Computed values

According to rVV10, TiHf₂N₃ (space group C2/c) has a density of states within about 0.4 eV of the Fermi level of 0.382 states/eV per atom.
According to PBE, L12 InPt₃ has a volume of 16.6 Å³ per atom. As measured, it has a volume of 15.86 Å³/atom (diffraction).
At the PBEsol level, TiLa₂PbO₆ (space group R-3) shows a calculated band gap of 2.03 eV.
At the PBEsol level, FeBi₂ScO₆ (space group R3) (remark: not the ground state) shows an elastic Debye temperature of 332.1 K.
At the PBE0 level, HfZrTi2O8 (space group C222) (+2% uniaxial strain along [010]) shows a calculated smallest direct gap of 4.544 eV.
At the HSE06@PBE level, Ga₂InAl₅Sb₂As₆ (space group Pm) shows a calculated band gap of 1.29 eV.
According to PBEsol, InScN2 (space group P-4m2) (+0.5% biaxial strain in the (001) plane) has a lattice constant a of 3.517 Å, a lattice constant c of 4.810 Å, a density of 5.240 g/cm³, a mean distance to the nearest neighbour of 2.112 Å, a shortest distance from In to its first shell of neighbours of 2.169 Å and a longest distance from In to its first shell of neighbours of 2.169 Å.
At the r2SCAN level, SrP₂V₂O₈ (space group R-3) shows a largest spin moment on one atom of 2.460 μB.
At the PET-MAD-S 1.6+D3(BJ) (machine-learned potential) level, stannite InZn₂CuSe₄ shows a volume of 23.2 Å³ per atom.
At the PBE level, TiHf₃N₄ (space group C2/m) ((010) in-plane biaxial strain of -1.5%) shows a density of states within about 0.2 eV of the Fermi level of 0.371 states/eV per atom, an energy relative to the unstrained cell of 8.257 meV/atom and a mean in-plane stress, positive in tension of -7.996 GPa.
At the r2SCAN level, WC-type TaC (space group P-6m2) shows an energy of formation of -0.30 eV per atom. As measured, TaC (NaCl-type, Fm-3m) has a formation enthalpy of -140 kJ/mol.
At the rev-vdW-DF2 level, SnTiSr₂O₆ (space group P4/m) (under biaxial strain of -2.25% in the (110) plane, other dimensions fixed) shows a hole mass (harmonic mean over directions) of 1.112 m_e.